At the DFT-r2SCAN level, the neutral nitrogen vacancy (next to 3 Ga and 1 In) in InGa2Al2N5 [Cm, #8] (30-atom supercell) (remark: doubtful: two programs disagree under PBEsol) shows a calculated widest DOS gap near the Fermi level E_F of 1.032 eV.

According to MACE-MPA-0 (machine-learned potential), the neutral vanadium vacancy in ScVSi2S2 [P4mm, #99] (24-atom cell, chemical potentials of the pure elements) has a ΔE_f of 1.3 eV.

According to SevenNet-l3i5 (machine-learned potential), HfTiZrNbO8 [P2, #3] has a transverse wave speed c_T in a polycrystalline solid of 2.435 km s⁻¹ and an elastic Debye temperature θ_D of 343.9 K.

Experimentally, Fe0.5Cu0.5 (alloy, Fm-3m) has an ordered moment of 2.35 μB (for Fe, low-temperature saturation magnetization). At the DFT-PBEsol level, FeCu [P4/mmm, #123] shows a near-Fermi-level density of states (DOS, window half-width ≈ 0.4 eV) of 0.860 states/eV per atom, a spin polarization ratio near the Fermi energy of -52.46 %, a Hill shear modulus of 58.97 GPa, an E_VRH of 158.2 GPa, a largest local magnetic moment (spin contribution) of 2.470 μ_B and a VRH Poisson's ratio of 0.341.

According to DFT-r2SCAN, a two-dimensional (2D) nanosheet of Al2SeS [P-3m1, #164] (1-layer) (remark: doubtful: it includes the strain energy of another functional's geometry) has a formation enthalpy of -0.9 eV per atom.

According to AM05, γ-yttrium pyrosilicate(010) (film thickness 10.8 Å) has a valence band maximum below the vacuum level of 6.2 eV.

When VPt2 (Immm) is measured, the formation enthalpy is -111.6 kJ/mol (direct synthesis calorimetry at 1473 K). At the DFT-PBEsol level, MoPt2-type VPt2 shows a formation enthalpy of -0.6 eV per atom.

According to DFT-PBEsol, Ti6BGa2 [P-62m, #189] has a calculated band gap E_g of 0.0 eV.

According to DFT-PBEsol, HfGeZrTiO8 [I-4, #82] has a transverse wave speed c_T in a polycrystalline solid of 2.671 km s⁻¹ and an elastic Debye temperature θ_D of 412.1 K.

According to PBE+D3(BJ), a neutral Se-on-Te antisite (site 2 of 2) in Hf2SSeTe2 [Cm] (36-atom cell, from the pure elements) has a ΔE_f of -0.8 eV.

According to DFT-r2SCAN, HfZr2CN2(10-10) [P-3m1, #164] (film thickness 5.6 Å) has a WF of 3.5 eV.

At the HSE06@PBE level, a phosphorus atom occupying an oxygen lattice site in Ge2N2O [Cm, #8] (sublattice concentration 1/6) (remark: doubtful) shows a calculated widest DOS gap near the Fermi level E_F of 2.083 eV.

According to PET-OMat-S+D3(BJ) (machine-learned potential), Re3Te2Se2Br [P-1, #2] (remark: without LO-TO splitting) has a highest optical phonon frequency at Γ of 273 cm⁻¹.

At the DFT-PBEsol level, a neutral O vacancy (next to 3 Mg and 1 Ti) in inverse spinel Mg2TiO4 [Imma] (28-atom cell) (remark: doubtful: the moment doesn't fit the electron count, so bands are partly filled on this k-mesh) shows a calculated widest DOS gap near the Fermi level E_F of 2.513 eV and a calculated gap between the highest occupied and lowest unoccupied levels of 0.000 eV.

According to PET-OMat-S (machine-learned potential), PtPd3Si4 [Cmc2_1, #36] has a bulk modulus K of 151 GPa.

According to DFT-PBEsol, the (010) surface of SnGeN2 [Ima2] (11.5 Å film) has a surface formation energy of 1.2 J m⁻².